{"compound": "TaNbAu8Ag2", "space_group": "P4/mmm", "system": "-0.75% uniaxial strain along [001]", "method": "r2SCAN", "volume [Å3/atom]": 17.5}
{"compound": "Ru2Al2Co", "space_group": "R3m", "system": "on the lattice of Ru2Rh2Co", "method": "BEEF-vdW", "DOS near EF (about ±0.2 eV) [states/eV per atom]": 0.917, "near-EF spin polarization [%]": -3.26, "largest atomic spin magnetic moment [Bohr magnetons]": 0.858}
{"compound": "Cs2RbHg12As9", "space_group": "Cmmm", "method": "PBEsol", "E_f [eV/atom]": -0.02}
{"compound": "Mg2NiO3", "space_group": "P-3m1", "method": "GW (G₀W₀@HSE06)", "calculated energy band gap [eV]": 6.11}
{"compound": "Cu2ZnGeS4", "space_group": "Ama2", "method": "TASK", "calculated energy band gap [eV]": 0.95, "measured": "Cu2ZnGeS4 (wurtz-stannite, Pmn21): band gap = 2.14 eV (indirect, E parallel to b, extrapolated to 0 K, polarised optical absorption)"}
{"compound": "InRhCo2C", "space_group": "P4/mmm", "method": "mBEEF", "remark": "doubtful: a missing or small moment may come from starting with too little spin, or none", "DOS near EF (about ±0.2 eV) [states/eV per atom]": 0.498}
{"compound": "CrGaF6", "space_group": "R-3", "method": "PBEsol+DMFT", "long-time d-shell moment in the paramagnet (maximum over sites) [Bohr magnetons]": 2.943, "maximum instantaneous local moment of a d shell [Bohr magnetons]": 3.024}
{"compound": "HfNi6Ge6", "space_group": "P6/mmm", "system": "+1.5% biaxial strain in the (0001) plane", "method": "r2SCAN+SOC", "calculated energy band gap [eV]": 0.00}
{"compound": "Heusler Co2FeGe", "space_group": "Fm-3m", "method": "r2SCAN", "incompressibility [GPa]": 211}
{"compound": "CsRbLa2O4", "space_group": "P-6m2", "method": "optB88-vdW", "incompressibility [GPa]": 72}
{"compound": "C3H5NS2", "space_group": "P-1", "system": "at 1.5 GPa", "method": "MACE-MPA-0+D3(BJ) (machine-learned potential)", "volume [Å3/atom]": 10.4, "measured": "C3H5NS2 (P-1) at ambient pressure: volume = 11.34 Å³/atom (120 K, diffraction)"}
{"compound": "C4H8N10O8", "space_group": "P-1", "method": "r2SCAN+D3(BJ)", "remark": "without LO-TO splitting", "ω_max(Γ) [cm⁻¹]": 3472}
{"compound": "Ta3W13", "space_group": "Amm2", "method": "PBEsol", "E_f [eV/atom]": -0.07}
{"compound": "BaPbSc4O8", "space_group": "F-43m", "method": "HSE06", "calculated smallest direct gap [eV]": 4.046}
{"compound": "MgMn2Pt9", "space_group": "P4/mmm", "method": "SevenNet-l3i5 (machine-learned potential)", "remark": "without LO-TO splitting", "ω_max(Γ) [cm⁻¹]": 259}
{"compound": "VPdPt", "space_group": "Fddd", "method": "PET-OMat-S (machine-learned potential)", "E_f [eV/atom]": -0.44}
{"compound": "VRuCoGa", "space_group": "F-43m", "method": "r2SCAN", "total magnetic moment per atom [μ_B/atom]": 0.25, "measured": "VRuCoGa (alloy, Pm-3m): saturation moment per atom = 0.21 μB (5 K, VSM magnetisation isotherm up to 40 kOe)"}
{"compound": "Na2MoF6", "space_group": "P-31m", "method": "LDA", "remark": "doubtful: it includes the strain energy of another functional's geometry", "E_f [eV/atom]": -3.00}
{"compound": "Ti3Co2Cu", "space_group": "P4/mmm", "system": "+2.25% shear strain between [001] and [100]", "method": "HSE06", "calculated energy band gap [eV]": 0.00}
{"compound": "Pt4AgPdSi2", "space_group": "Cm", "method": "r2SCAN", "remark": "doubtful: it includes the strain energy of another functional's geometry", "E_f [eV/atom]": -0.40}
{"compound": "NpCu4Al8", "space_group": "I4/mmm", "system": "+4.5% biaxial strain in the (001) plane", "method": "PBEsol", "relative change in the (001) interplanar spacing [%]": -2.512}
{"compound": "LaYPt4Ni6", "space_group": "Immm", "system": "spins alternating (010) planes", "method": "PBEsol", "DOS near EF (about ±0.4 eV) [states/eV per atom]": 1.062, "near-EF spin polarization [%]": -11.22, "largest atomic spin magnetic moment [Bohr magnetons]": 0.195, "energy with respect to the ferromagnetically initialized state [meV per Ni atom]": -0.33}
{"compound": "Sn2BiAsSe2S3", "space_group": "Cm", "method": "PBEsol", "reflectance R at λ = 589 nm [%]": 55.79, "refractive index at 589 nm": 3.697, "refractive index at 193 nm": 1.160, "Im(ñ) at 193 nm": 1.702}
{"compound": "MoOs3", "space_group": "Pmmn", "system": "-0.75% biaxial strain in the (100) plane", "method": "r2SCAN+SOC", "volume [Å3/atom]": 14.2}
{"compound": "Pd8Mn", "space_group": "I4/mmm", "system": "spins alternating (110) planes", "method": "HSE06", "calculated energy band gap [eV]": 0.00}
{"compound": "Pb4SnS4Te", "space_group": "I4mm", "method": "r2SCAN", "average electron effective mass [mₑ]": 0.22}
{"compound": "TaNi5", "space_group": "F-43m", "method": "SOGGA", "DOS near EF (about ±0.2 eV) [states/eV per atom]": 0.743}
{"compound": "Y3Ta2N5O2", "space_group": "I4/mmm", "method": "LC-ωPBE", "calculated energy band gap [eV]": 6.53}
{"compound": "SnSi4Ge5", "space_group": "Imm2", "method": "PBEsol", "remark": "doubtful: the gap is so narrow that the bands may be inverted", "orientationally averaged effective hole mass (harmonic average) [mₑ]": 0.105}
{"compound": "V3MoC4", "space_group": "I4/mmm", "method": "N12", "remark": "doubtful: it includes the strain energy of another functional's geometry", "relative energy E_rel (reference: P4/mmm ordering) [meV atom⁻¹]": -8.189}
{"compound": "Ti3Te", "space_group": "Pm-3n", "method": "PET-MAD-S 1.6 (machine-learned potential)", "minimum optical phonon frequency ω_min at the Γ point (imaginary modes negative) [cm⁻¹]": 100.0}
{"compound": "anti-K2NiF4-type Ca4Bi2O", "system": "+1.5% uniaxial strain along [100], other dimensions held", "method": "WC", "average electron effective mass [mₑ]": 0.20}